{"formula": "hcp Cd", "case": "+1.6% uniaxial deformation along [0001]", "xc": "DFT-PBEsol", "remark": "doubtful; without LO-TO splitting", "highest optical phonon frequency at Γ [cm^-1]": 87}
{"formula": "antifluorite SnMg2", "case": "+3% (001) biaxial strain", "experimental value": "unstrained SnMg2 (antifluorite, Fm-3m): highest zone-centre phonon = 221 cm⁻¹ (ceramic, 300 K, Raman spectroscopy)", "xc": "DFT-r2SCAN", "remark": "without LO-TO splitting", "highest optical phonon frequency at Γ [cm^-1]": 231}
{"formula": "wurtzite CdSe", "sg": "P63mc", "xc": "DFT-PBEsol", "remark": "without LO-TO splitting", "highest optical phonon frequency at Γ [cm^-1]": 185}
{"formula": "Cd3SnS4", "sg": "P4/mmm", "xc": "DFT-PBEsol", "remark": "without LO-TO splitting", "highest optical phonon frequency at Γ [cm^-1]": 257}
{"formula": "MoAg", "sg": "Cmme", "xc": "DFT-PBEsol", "remark": "without LO-TO splitting", "highest optical phonon frequency at Γ [cm^-1]": 221}
{"formula": "AlIn2As3", "sg": "I-4m2", "xc": "DFT-PBEsol", "remark": "without LO-TO splitting", "highest optical phonon frequency at Γ [cm^-1]": 342}
{"formula": "AlInN2", "sg": "R3m", "xc": "PET-OMAD-S (machine-learned potential)", "remark": "without LO-TO splitting", "highest optical phonon frequency at Γ [cm^-1]": 713}
{"formula": "Ga2PSb", "sg": "P3m1", "xc": "PET-OMAD-S (machine-learned potential)", "remark": "without LO-TO splitting", "highest optical phonon frequency at Γ [cm^-1]": 329}
{"formula": "Ti3HfC4", "sg": "P4/mmm", "xc": "DFT-PBEsol", "remark": "without LO-TO splitting", "highest optical phonon frequency at Γ [cm^-1]": 696}
{"formula": "In2BP3", "sg": "I-4m2", "xc": "PBE+D3", "remark": "without LO-TO splitting", "highest optical phonon frequency at Γ [cm^-1]": 604}
{"formula": "C15 Ni2Ca", "sg": "Fd-3m", "xc": "DFT-PBEsol", "remark": "without LO-TO splitting", "highest optical phonon frequency at Γ [cm^-1]": 247}
{"formula": "rock-salt NaCl", "sg": "Fm-3m", "case": "-1.5% biaxial strain in the (001) plane", "experimental value": "NaCl (Fm-3m): highest zone-centre phonon = 164 cm⁻¹ (film, far-infrared transmission)", "xc": "DFT (LDA)", "remark": "without LO-TO splitting", "highest optical phonon frequency at Γ [cm^-1]": 218}